Computed values

PET-OMat-S (machine-learned potential) gives HgIn4Sb4Te (space group R3m) (remark: without LO-TO splitting) a maximum zone-center phonon frequency (no LO-TO splitting) of 166 cm-1. PBEsol gives MgO3Pt (space group P6322) (remark: without LO-TO splitting) a maximum zone-center phonon frequency (no LO-TO splitting) of 609 cm-1. MACE-MPA-0 (machine-learned potential) gives ordered In0.2Ga0.8Sb (space group Cm) (remark: without LO-TO splitting) a maximum zone-center phonon frequency (no LO-TO splitting) of 198 cm-1. SevenNet-l3i5 (machine-learned potential) predicts that Sr2ScPt4Ga3 (space group P-4m2) (remark: without LO-TO splitting) has a maximum zone-center phonon frequency (no LO-TO splitting) of 213 cm-1. SevenNet-l3i5 (machine-learned potential) gives C40 chromium disilicide (space group P6222) (uniaxially strained by +0.5% along [0001]) (remark: without LO-TO splitting) a maximum zone-center phonon frequency (no LO-TO splitting) of 388 cm-1. When CrSi2 (P6222) is measured, the highest zone-centre phonon is 456 cm⁻¹ (the highest Raman-active mode, at 295 K, by Raman spectroscopy, on a single crystal). PBEsol gives Pt3SnY3 (space group Cmcm) (remark: without LO-TO splitting) a maximum zone-center phonon frequency (no LO-TO splitting) of 182 cm-1. PBEsol predicts that Pb2TiZn (space group P4/mmm) (remark: without LO-TO splitting) has a maximum zone-center phonon frequency (no LO-TO splitting) of 174 cm-1. rVV10 gives C7H3F2Sb (space group P21/m) (remark: without LO-TO splitting) a maximum zone-center phonon frequency (no LO-TO splitting) of 3169 cm-1.